{"formula": "SnHfSe₄", "sg": "P4̄2c, No. 112", "xc": "DFT (PBEsol)", "R(589 nm) [%]": 29.20, "refractive index at a wavelength of 589 nm": 3.169, "optical extinction coefficient at a wavelength of 589 nm": 0.723, "refractive index at a wavelength of 193 nm": 1.499, "optical extinction coefficient at a wavelength of 193 nm": 1.693}
{"formula": "NaGaSe₂", "sg": "Ibam, No. 72", "case": "on the lattice of AgGaSe2", "xc": "r2SCAN+D3(BJ)", "average distance from each atom to its closest neighbor [Å]": 2.518, "average distance from the Na site to its 8 nearest neighbors [Å]": 2.989}
{"formula": "ordered Mg₀.₅Hg₀.₂₅Zn₀.₂₅S", "sg": "Cm, No. 8", "case": "-1.5% biaxial strain in the (010) plane", "xc": "PBEsol+D3(BJ)", "average volume per atom [Å^3/atom]": 21}
{"formula": "ordered Hf₀.₇₅Zr₀.₂₅O₂", "sg": "R3̄m, No. 166", "case": "at 10 GPa", "xc": "DFT-LDA", "calculated minimum direct energy gap [eV]": 3.658}
{"formula": "YNi₂TaO₆", "sg": "R3, No. 146", "xc": "DFT (PBEsol)", "magnetic moment per atom [μB/atom]": 0.0}
{"formula": "FePt₃B₄", "sg": "Pmm2, No. 25", "xc": "DFT (PBEsol)", "magnetic moment per atom [μB/atom]": 0.1}
{"formula": "HgCd3Se2Te2", "sg": "P3m1", "xc": "DFT (PBEsol)", "K0 [GPa]": 46}
{"formula": "C16Co2F24Se8", "sg": "P-1", "case": "on the lattice of C16Co2F24S8", "xc": "DFT-LDA", "largest local magnetic moment (spin contribution) [Bohr magnetons]": 0.001}
{"formula": "AgInSe₂", "sg": "R3̄m, No. 166", "observed": "AgInSe2 (I-42d): volume = 27.27 Å³/atom (diffraction)", "xc": "DFT (PBEsol)", "average volume per atom [Å^3/atom]": 22}
{"formula": "CaVO₂H", "sg": "P4/mmm, No. 123", "xc": "r2SCAN meta-GGA", "largest local magnetic moment (spin contribution) [Bohr magnetons]": 1.622}
{"formula": "IrNi₁₂Ga₃", "sg": "P4/mmm, No. 123", "xc": "r2SCAN meta-GGA", "magnetic moment per atom [μB/atom]": 0.3}
{"formula": "BaY2S2", "sg": "I4/mmm", "xc": "SevenNet-l3i5 (machine-learned potential)", "remark": "doubtful: it relaxed to a cell whose proportions differ from the given one's by over 8%", "formation enthalpy [eV/atom]": -1.3}
{"formula": "YFeTl₅", "sg": "I4/mmm, No. 139", "xc": "HSE06 hybrid DFT", "magnetic moment per atom [μB/atom]": 0.0}
{"formula": "Pt₅CuP", "sg": "P4/mmm, No. 123", "case": "-2.4% uniaxial strain along [100]", "xc": "PET-MAD-S 1.6 (machine-learned potential)", "average volume per atom [Å^3/atom]": 15}
{"formula": "C₁₈H₁₀Cl₂O₂S₂", "sg": "P1̄, No. 2", "case": "at 3 GPa", "observed": "C18H10Cl2O2S2 (P-1) at ambient pressure: optical gap = 2.08 eV (295 K, optical spectroscopy)", "xc": "mBJ", "calculated energy band gap [eV]": 1.6}
{"formula": "Mn8Sn", "sg": "I4/mmm", "case": "+2% uniaxial strain along [001], other dimensions held", "xc": "r2SCAN+SOC", "calculated energy band gap [eV]": 0.0}
{"formula": "Li2SrCrO4", "sg": "I-42m", "xc": "DFT (PBEsol)", "K0 [GPa]": 89}
{"formula": "MgYPd", "sg": "P63/mmc", "xc": "SCAN", "remark": "doubtful: it includes the strain energy of another functional's geometry", "energy difference ΔE with respect to the P6̄2m phase [meV per atom]": 113.7}
{"formula": "B₆P₃BiSb₂", "sg": "P3m1, No. 156", "xc": "GAM", "remark": "doubtful: so small a gap may close between the k-points", "calculated energy band gap [eV]": 0.0}
{"formula": "CoPt6In", "sg": "P4/mmm", "case": "+0.5% biaxial strain in the (001) plane", "xc": "DFT (PBEsol)", "remark": "not the ground state", "a-axis length [Å]": 3.928, "lattice parameter c [Å]": 7.818, "density [g/cm³]": 18.51, "average distance from each atom to its closest neighbor [Å]": 2.718, "smallest first-neighbour distance of platinum [Å]": 2.698, "distance from Pt to its farthest first-shell neighbor [Å]": 2.845}
{"formula": "HfW3O8", "sg": "C222", "xc": "LAK", "remark": "doubtful: it includes the strain energy of another functional's geometry", "formation enthalpy [eV/atom]": -2.3}
{"formula": "TiNi₂Ga", "sg": "P4/mmm, No. 123", "case": "on the lattice of TiNi2Al", "xc": "r2SCAN meta-GGA", "remark": "without LO-TO splitting", "maximum zone-center phonon frequency (no LO-TO splitting) [cm⁻¹]": 284}
{"formula": "MgZn3S2Se2", "sg": "Fmm2", "xc": "DFT (PBEsol)", "formation enthalpy [eV/atom]": -0.9}
{"formula": "LaNi₄Al₃", "sg": "R3̄m, No. 166", "xc": "r2SCAN meta-GGA", "formation enthalpy [eV/atom]": -0.6}
{"formula": "HfSnPtS₆", "sg": "P3̄1c, No. 163", "xc": "rev-vdW-DF2", "average volume per atom [Å^3/atom]": 22}
{"formula": "U₂N₂Te", "sg": "I4/mmm, No. 139", "observed": "volume = 19.80 Å³/atom (diffraction)", "xc": "PET-OMat-S (machine-learned potential)", "average volume per atom [Å^3/atom]": 19}
{"formula": "IrCoPbO₆", "sg": "P3̄1m, No. 162", "xc": "r2SCAN meta-GGA", "remark": "doubtful: the cell may not be fully relaxed", "density [g/cm³]": 8.904, "average distance from each atom to its closest neighbor [Å]": 1.950, "a-axis length [Å]": 5.033, "lattice parameter c [Å]": 9.424}
{"formula": "ZrTi₂GeO₈", "sg": "Cm, No. 8", "xc": "HSEsol", "calculated minimum direct energy gap [eV]": 4.446}
{"formula": "InGa2Se3", "sg": "C2/m", "xc": "PET-OMAD-S+D3(BJ) (machine-learned potential)", "formation enthalpy [eV/atom]": -0.5}
{"formula": "C18H16S2", "sg": "P21/c", "observed": "volume = 10.58 Å³/atom (300 K, diffraction)", "xc": "r2SCAN+rVV10", "average volume per atom [Å^3/atom]": 10}
{"formula": "chalcopyrite MgSiP2", "sg": "I-42d", "case": "-4.5% uniaxial strain along [110]", "observed": "unstrained MgSiP2 (I-42d): volume = 20.65 Å³/atom (diffraction)", "xc": "r2SCAN meta-GGA", "average volume per atom [Å^3/atom]": 20}
{"formula": "PbBrCl", "sg": "Cmmm", "case": "on the lattice of CaBrCl", "xc": "r2SCAN meta-GGA", "mh* (harmonic average over directions) [m_0]": 0.780}